DFT results

Al2 Ga2 N3 Sb1 (P3m1) by PBE => formation energy -0.64 eV/atom
WZ indium phosphide, pressurized to 1.5 GPa by GFN1-xTB (tight binding) (remark: without LO-TO splitting) => highest Γ-point phonon frequency 348 cm^-1; vs experimental value: InP (zinc blende (B3), F-43m) at ambient pressure: highest zone-centre phonon = 306.9 cm⁻¹ (confocal micro-Raman)